Task: estimate the DFT-r2SCAN result for ZrMn6GaSn5 (space group P-6m2) (on the lattice of ZrMn6GaPb5).
Answer: computed electronic band gap 0.0 eV

Q: What does DFT (LDA) give for trigonal In₄B₂As₅Sb (space group P3m1, #156)?
A: The formation enthalpy is 0.2 eV per atom.

Q: What does vdW-DF-cx give for Ir12Co2Ni (space group I4/m) (+1.6% biaxial strain in the (001) plane)?
A: The average DOS within approximately ±0.4 eV of the Fermi level is 1.188 states/eV per atom, the degree of spin polarisation around E_F is -1.16 % and the maximum site-projected spin moment is 0.887 Bohr magnetons.

Q: What does PBEsol+DMFT give for monoclinic Co₂FeNi₆ intermetallic (space group C2/m, #12)?
A: The largest persistent d-electron local moment in the paramagnet is 2.350 Bohr magnetons and the instantaneous d-shell moment (maximum over sites) is 2.652 Bohr magnetons.

Q: What does DFT-PBEsol give for Ti2AlO (space group P63/mmc)?
A: The computed electronic band gap is 0.0 eV.

Q: What does DFT-PBEsol give for tetragonal Hf₂WPt intermetallic (space group P4/mmm, #123)?
A: The bulk modulus is 195 GPa.

Q: What does PET-OMat-S (machine-learned potential) give for monoclinic Cd₄Zn₂Se₃Te₃ (space group Cm, #8)?
A: The frequency of the lowest Γ-point optical mode (negative values denote imaginary frequencies) is 34.91 cm^-1.

Q: What does DFT-HSE06 give for tetragonal CaHgGe (calcium mercury germanide) (space group P4/nmm, #129) (remark: doubtful: it includes the strain energy of another functional's geometry)?
A: The energy relative to the P63/mmc phase is 78.60 meV per atom.

Q: What does DFT-r2SCAN give for monoclinic SbI₃ (space group C2/m, #12)?
A: The computed electronic band gap is 2.1 eV.
Measurements on SbI3 (R-3) find a band gap of 2.1 eV (single crystal, 295 K, optical absorption).

Task: estimate the r²SCAN+D3(BJ) result for C6H8O2 (space group C2/c) (at 2 GPa) (remark: doubtful: two programs disagree under rVV10).
Answer: (V − V_0)/V_0 -11.07 %

Task: estimate the DFT-PBEsol result for monoclinic Pt₁₀CoNi intermetallic (space group P2/m, #10) (remark: not the ground state).
Answer: average DOS within approximately ±0.4 eV of the Fermi level 1.217 states/eV per atom, degree of spin polarisation around E_F -19.44 % and maximum site-projected spin moment 2.041 Bohr magnetons

Task: estimate the DFT-r2SCAN result for monoclinic ordered In₀.₈Al₀.₂N (space group Cm, #8) (-1.5% biaxial strain parallel to (001)).
Answer: first-shell In bond distance (max.) 2.187 Å and strain along the (001) plane normal 1.570 %

Q: What does DD-r²SCANH give for tetragonal Na₂TlNbO₄ (sodium thallium niobium oxide) (space group I4̄2m, #121)?
A: The computed E_g^dir is 5.772 eV.

Task: estimate the DFT-HSE06 result for tetragonal Zn₂TiO₄ (zinc titanium oxide) (space group P4₃22, #95) (+1.5% biaxial strain parallel to (001)).
Answer: lattice parameter along the a axis 6.104 Å, unit cell dimension c 8.258 Å, ρ 5.237 g/cm³, average nearest-neighbor distance ⟨d_NN⟩ 1.959 Å, distance from zinc to the closest atom in its first coordination shell 1.996 Å and first-shell Zn bond distance (max.) 2.189 Å
In experiments on unstrained Zn2TiO4 (P4322), a = 6.007, c = 8.415 Å (powder XRD). In experiments on unstrained Zn2TiO4 (spinel, Fd-3m), the density is 5.32 g/cm³ (X-ray density).

Q: What does DFT (LDA) give for hexagonal TiAuAl intermetallic (space group P6₃/mmc, #194) (+0.75% biaxial strain parallel to (101̄0))?
A: The average DOS within approximately ±0.2 eV of the Fermi level is 0.964 states/eV per atom.

Q: What does DFT-PBEsol give for trigonal NiIr₂Si₂ (nickel iridium silicide) (space group P3̄m1, #164)?
A: The bulk modulus is 232 GPa.